Crystal, Space group, Case, measured, Method, Remark, V/N [Å3/atom]
strontium ruthenium tin oxide Sr2RuSnO6, P4/mmm, -, -, MACE-MPA-0 (machine-learned potential), not the ground state, 13
zinc tin nitride ZnSnN2, P-6m2, -, -, PBE+D3(BJ), -, 15
GaN, P63/mmc, -, GaN (P63mc): volume = 11.52 Å³/atom (diffraction), rVV10, -, 16
gallium aluminum phosphide GaAlP2, P3m1, -, -, PBE, -, 21
indium aluminum phosphide In4AlP5, R3m, -, -, PET-OMAD-S (machine-learned potential), -, 24
yttrium tantalum niobium oxide Y2TaNbO8, Immm, under 10 GPa pressure, -, PET-OMat-S (machine-learned potential), -, 13
cobalt palladium silicide Co3PdSi4, R3, -, -, GFN1-xTB (tight binding), -, 12
Nb, Im-3m, under biaxial strain of -1% in the (001) plane, unstrained Nb (Im-3m): volume = 17.98 Å³/atom (diffraction), MEAM (force field), -, 18
ZrSiC2, P6_3mc, -, -, PBEsol, -, 13
ruthenium bismuth phosphide Ru4BiP, P4mm, -, -, r2SCAN, -, 16
α-LiAlO2, -, under biaxial strain of -2.4% in the (0001) plane, "unstrained LiAlO2 (P41212): volume = 10.43 Å³/atom (345 K, diffraction)", rigid-ion Morse (force field), -, 8
niobium oxide Nb2O5, Pmmn, under biaxial strain of +0.75% in the (010) plane, unstrained Nb2O5 (C2/c): volume = 11.91 Å³/atom (diffraction), SevenNet-0+D3(BJ) (machine-learned potential), -, 15